| Formula | Symmetry | System | Functional | Result | lab value |
|---|---|---|---|---|---|
| Rh₅Al₃ | Cmmm | - | TM | density of states within about 0.2 eV of the Fermi level 0.567 states/eV per atom | - |
| RuPt₂AgRh₄ | R3̄m | - | PBEsol | density of states within about 0.2 eV of the Fermi level 1.370 states/eV per atom; spin polarisation near the Fermi level -7.06 %; largest spin moment on one atom 1.137 μB | - |
| Co₄CuAl₅ | R3̄m | +2% (0001) biaxial strain | r²SCAN | density of states within about 0.2 eV of the Fermi level 0.598 states/eV per atom; energy relative to the unstrained cell 11.74 meV/atom; mean in-plane stress, positive in tension 7.854 GPa | - |
| LaF3 | P63/mmc | -1% uniaxial strain along [0001] | MACE-MPA-0 (machine-learned potential) | volume 13.9 Å³/atom | unstrained LaF3 (P63/mmc): volume = 13.70 Å³/atom (diffraction) |
| 6R-tantalum disulfide | R3m | - | r2SCAN+D3(BJ) | volume 19.2 Å³/atom | TaS2 (Fmm2): volume = 35.06 Å³/atom (diffraction) |
| C₁₄H₁₆Cl₂N₂O₆ | P1̄ | under an applied pressure of 0.5 GPa | HSE06+D3 | volume 9.4 Å³/atom | C14H16Cl2N2O6 (P-1) at ambient pressure: volume = 9.91 Å³/atom (180 K, diffraction) |
| V₇Cr₆ | R3̄m | +1.5% (0001) biaxial strain | r²SCAN | strain normal to the (0001) plane -1.667 % | - |
| ordered Al₀.₂₅Ga₀.₇₅P₀.₅As₀.₅ | Cm | under an applied pressure of 1 GPa | GFN1-xTB (tight binding) | volume 22.4 Å³/atom | - |
| Ag₄CuIn₃ | P3m1 | - | optB88-vdW | density of states within about 0.2 eV of the Fermi level 0.283 states/eV per atom | - |
| Nb₂SbO₇F | Cmmm | +3% biaxial strain parallel to (001), zero out-of-plane strain | PBEsol | hole mass (harmonic mean over directions) 2.415 m_e; energy relative to the unstrained cell 33.10 meV/atom; mean in-plane stress, positive in tension 13.93 GPa | - |
| Sr2CN2F2 | P-3m1 | - | PET-MAD-S 1.6 (machine-learned potential) | elastic constant C44 5.22 GPa; Poisson's ratio (Hill average) 0.401 | - |
| Mo₂Al₂C | P6₃/mmc | - | BEEF-vdW | volume 14.7 Å³/atom | - |